Compound & Space group & System & Theory & Remark & ω$_{max}$(Γ) [cm-1] & lab value \\
\hline
MgCdZn2S4 & I-42m & - & PET-MAD-S 1.6+D3(BJ) (machine-learned potential) & without LO-TO splitting & 382 & - \\
AlB$_4$N$_5$ & R3m, no. 160 & biaxial ε$_∥$ = +0.5%, (0001) plane & DFT (r2SCAN) & without LO-TO splitting & 1263 & - \\
Ba2Mg2As2O & I4/mmm & - & SevenNet-0 (machine-learned potential) & doubtful: it relaxed to a cell whose proportions differ from the given one's by over 8%; without LO-TO splitting & 278 & - \\
hcp Ag & P6$_3$/mmc, no. 194 & biaxial ε$_∥$ = -2%, (11-20) plane & EAM (force field) & without LO-TO splitting & 188 & - \\
PdAlF$_6$ & C2/m, no. 12 & - & rVV10 & without LO-TO splitting & 623 & - \\
MoIr$_5$ & Cmmm, no. 65 & - & DFT (r2SCAN) & without LO-TO splitting & 228 & - \\
ordered Ba$_{0.5}$Sr$_{0.25}$Ca$_{0.25}$ & Cmm2, no. 35 & - & DFT-PBEsol & without LO-TO splitting & 121 & - \\
LaTaO$_4$ & I4$_1$/a, no. 88 & - & DFT-PBEsol & without LO-TO splitting & 808 & LaTaO4 (P21/c): highest zone-centre phonon 832 cm⁻¹ (polycrystal, 97.5% dense, infrared reflectivity fit) \\
Zn$_2$SiO$_4$ phase II & - & - & r2SCAN+D3(BJ)-ATM & without LO-TO splitting & 932 & - \\
Na$_2$CsNbO$_4$ & I-42m, no. 121 & biaxially strained by -3% in the (001) plane, cell otherwise fixed & PET-OMAD-S (machine-learned potential) & without LO-TO splitting & 803 & - \\
MgAgInAl & Cm, no. 8 & - & DFT-PBEsol & without LO-TO splitting & 258 & - \\
NiCu$_2$Al$_4$ & I4/mmm, no. 139 & - & DFT-PBEsol & without LO-TO splitting & 385 & - \\